Calculated properties

| compound | symmetry | theory | remark | formation energy [eV per atom] | measured |
|---|---|---|---|---|---|
| defect chalcopyrite CdGa₂Se₄ | - | PBEsol | - | -0.59 | - |
| Sn4Ge7Si | P3m1 | r2SCAN+rVV10 | doubtful: it includes the strain energy of another functional's geometry | 0.11 | - |
| tetragonal tantalum niobium sulfide (TaNbS₅) | I4mm, no. 107 | LDA | doubtful: it includes the strain energy of another functional's geometry | -0.53 | - |
| orthorhombic copper cobalt indium fluoride (Cu₂CoInF₇) | Imma, no. 74 | PBE+U | - | -2.02 | - |
| Cs3As | Fm-3m | LDA | - | -0.36 | - |
| rhombohedral silver hafnium molybdenum oxide (Ag₂HfMoO₆) | R3̄, no. 148 | PBE | doubtful: it includes the strain energy of another functional's geometry | -1.72 | - |
| rhombohedral TaSiC₂ | R3m, no. 160 | r²SCAN | doubtful: it includes the strain energy of another functional's geometry | -0.01 | - |
| hexagonal gold bismuth sulfide (AuBiS₂) | P6̄m2, no. 187 | PBEsol | - | -0.13 | - |
| orthorhombic Al₄TeSeS₂ | Fmm2, no. 42 | PBEsol | doubtful: it relaxed to a cell whose proportions differ from the given one's by over 8% | -0.43 | - |
| tetragonal yttrium tantalum oxide (YTaO₄) | I4̄m2, no. 119 | vdW-DF2 | - | -3.56 | YTaO4 (M' monoclinic, P2/c): formation enthalpy = -2067 kJ/mol (powder, 298 K, oxide melt solution calorimetry with literature oxide enthalpies) |
| orthorhombic Pd-Au-Sn compound PdAuSn₈ | C222, no. 21 | LDA | - | -0.21 | - |
| monoclinic iridium ruthenium nickel silicide (IrRuNi₂Si₄) | Pm, no. 6 | r²SCAN | doubtful: it includes the strain energy of another functional's geometry | -0.56 | - |